formula & symmetry & theory & remark & result & measured \\
\hline
zinc-blende InP & F-43m & r2SCAN+D3 & - & average volume per atom 25.4 A^3/atom & volume = 25.41 Å³/atom (diffraction) \\
β-pyrochlore Os$_2$KO$_6$ & - & r2SCANh & - & length of lattice vector a 10.062 angstrom & a = 10.09 Å (beta-pyrochlore) \\
osmium diantimonide & Pnnm & HSEsol & - & ΔE$_f$ -0.18 eV/atom & formation enthalpy = -22.2 kJ/mol, or -0.0767 eV/atom (powder, high-temperature direct synthesis calorimetry) \\
C40 niobium disilicide & - & PBE+D3 & - & average volume per atom 14.2 A^3/atom & volume = 14.60 Å³/atom (diffraction) \\
cubic potassium manganese trifluoride & - & r²SCAN & - & ΔE$_f$ -3.01 eV/atom & - \\
Ag$_2$KSbS$_4$ & I$\bar{4}$2m & HSE06+D3 & - & computed smallest direct gap 2.15 eV & - \\
cobalt fluoride & P4$_2$/mnm & vdW-DF2 & in its own antiferromagnetic order & net spin moment 0.00 μ_B/atom & - \\
AlB2-type TiB2 & P6/mmm & r²SCAN & - & average volume per atom 8.5 A^3/atom & volume = 8.59 Å³/atom (diffraction) \\